HSE gives Si substituting for Al paired with an O vacancy defect (Si(Al)–Vac(O)) in theta-Al₂O₃ (remark: Si_Al–v_O(+3) is lower with its parts further apart) a net spin moment (charge +3) of 0 μB.
r²SCAN predicts that Y2PtGe2 in C2/m has a field gradient Vzz (Pt) of 19.0 ×10²¹ V/m² and a field gradient's asymmetry (Pt) of 0.52.
r2SCAN+rVV10 predicts that Au1 Ba1 La1 Se3 in P2₁/m, no. 11 has a quadrupole coupling size (La) of 14.2 MHz, a highest NQR line (La) of 2.79 MHz, a field gradient Vzz (Au) of 10.8 ×10²¹ V/m², a field gradient's asymmetry (Au) of 0.20, a quadrupole coupling size (Au) of 143 MHz and a highest NQR line (Au) of 72.1 MHz.
r2SCAN with HSE06 band edges gives As substituting for Hf (As(Hf)) in m-HfO₂ a zero phonon line (electron capture at charge +1) of 3.09 eV.
r²SCAN gives Y6IO12 in R-3 a nearest neighbours (I–O) of 2.01 Å and a nearest neighbours (Y–O) of 2.20 Å.
r²SCAN gives the 197Au Mössbauer spectrum of LiAc4AuO8 in Cmmm a quadrupole splitting (Au) of 2.25 mm/s, a field gradient Vzz (Au) of 21.2 ×10²¹ V/m² and a field gradient's asymmetry (Au) of 0.01.
HSE06 with spin–orbit coupling gives Bi1 S3 Sb3 Te3 in Cm, no. 8 a undoped Seebeck coefficient with scattering by density of states (300 K) of -45 μV/K.
r²SCAN predicts that the 193Ir Mössbauer spectrum of Sc3IrSi3 in Pnma has a quadrupole splitting (Ir) of 0.91 mm/s, a field gradient Vzz (Ir) of 5.59 ×10²¹ V/m² and a field gradient's asymmetry (Ir) of 0.60.
When LiF (Fm-3m) is measured, the shear modulus is 45.8 GPa (300 K, sqrt(C44(C11-C12)/2) from single-crystal constants), the Young's modulus is 110 GPa, the Poisson's ratio is 0.214, the C11 is 111.2 GPa (300 K) and the C12 is 46 GPa (293 K). LAK gives LiF in Fm-3m an isotropic shear modulus of 56.6 GPa, an isotropic Young's modulus of 137 GPa, an isotropic Poisson's ratio of 0.208, an elastic constant C11 of 137 GPa, an elastic constant C12 of 48.8 GPa and an elastic constant C13 of 48.8 GPa.
r2SCAN+rVV10 with HSE06 band edges gives As on W's site in 2H-WS2 in P63/mmc (in the growth that favours it most) a formation energy with Fermi level at valence band top (charge 0) of 3.28 eV and a formation energy with Fermi level at valence band top (charge -1) of 3.65 eV.
HSE06 with spin–orbit coupling predicts that Ag2 Ga1 In1 O4 in P3̄m1, no. 164 has a undoped conductivity over relaxation time (a, 900 K) of 0.00030 ×10¹⁸ per Ω m s and a undoped conductivity over relaxation time (c, 900 K) of 0.00041 ×10¹⁸ per Ω m s.
r²SCAN predicts that La4 Pt2 Ru1 in Pbam, no. 55 has a field gradient Vzz (Pt) of -11.4 ×10²¹ V/m² and a field gradient's asymmetry (Pt) of 0.02.
r²SCAN gives Al2 Ca2 Sr1 in C2/m, no. 12 an energy above hull of 69 meV/atom, a cohesive energy of 2.79 eV/atom, a states at Fermi level of 0.66 per eV per atom, an unenhanced Sommerfeld coefficient of 7.75 mJ/(mol K²) and a density of 2.14 g/cm³.
r2SCAN with HSE06's shift gives amorphous arsenic-antimony-tellurium-selenium (9 at.% As, 55 at.% Sb, 17 at.% Te and 19 at.% Se) (remark: a learned potential made the glass; this method failed a lab check: Tauc gap, between like materials) a computed Tauc gap of 0.485 eV.
r2SCAN+U+rVV10 shifted to the HSE06 gap predicts that Ni1 O6 Se2 Tl2 in C2/m, no. 12 has a computed onset above band gap of 0.18 eV, an onset of direct absorption at 10 per μm of 4.06 eV, a direct absorption at 589 nm of 0.00 per μm and an efficiency of an ideal solar cell 0.5 μm thick by direct absorption of 5.1 %.
r2SCAN with spin–orbit coupling gives Co2 Ge1 Ni1 in P4/mmm, no. 123 a magnetic anisotropy constant of -1.59 MJ/m³ and a magnetic anisotropy energy of -0.23 meV per magnetic atom.
r²SCAN gives Cu2 O4 P1 in P1̄, no. 2 (absolute temperature 300 K) a heat capacity weighted anharmonic linewidth percent of frequency of 3.5.
r²SCAN gives Sc2Ni3PtSi4 in P-4m2 a field gradient Vzz (Pt) of -7.62 ×10²¹ V/m² and a field gradient's asymmetry (Pt) of 0.00.
r²SCAN predicts that Ba3Pd2Au2Ge4 in Immm has a field gradient Vzz (Au) of 40.3 ×10²¹ V/m² and a field gradient's asymmetry (Au) of 0.19.
HSE06 with spin–orbit coupling gives Ag4TeO5 in I4/m a undoped Seebeck coefficient (600 K) of -579 μV/K and a undoped Seebeck coefficient (900 K) of -404 μV/K.
r²SCAN gives Au1 Cu1 La1 in P6̄m2, no. 187 a field gradient Vzz (La) of -0.94 ×10²¹ V/m², a quadrupole coupling size (La) of 4.69 MHz and a highest NQR line (La) of 1.01 MHz.
r²SCAN gives Au1 La2 Pd4 Sb3 in P4̄m2, no. 115 a field gradient Vzz (La) of -0.36 ×10²¹ V/m², a quadrupole coupling size (La) of 1.81 MHz, a highest NQR line (La) of 0.348 MHz, a field gradient Vzz (Au) of 16.0 ×10²¹ V/m² and a field gradient's asymmetry (Au) of 0.00.
r2SCAN with HSE06 band edges predicts that Co on Mg's site in SrMgSbF in P4/nmm (remark: further charges may be stable) has a classical barrier to nonradiative capture (hole capture at charge -1) of 0.27 eV.
HSE gives a H interstitial defect (Hᵢ) in Ga1 K6 Na3 Sb4 in P6₃/mmc, no. 194 a transition level above valence band (+1/-1) of 0.86 eV and a transition level below conduction band (+1/-1) of 0.52 eV.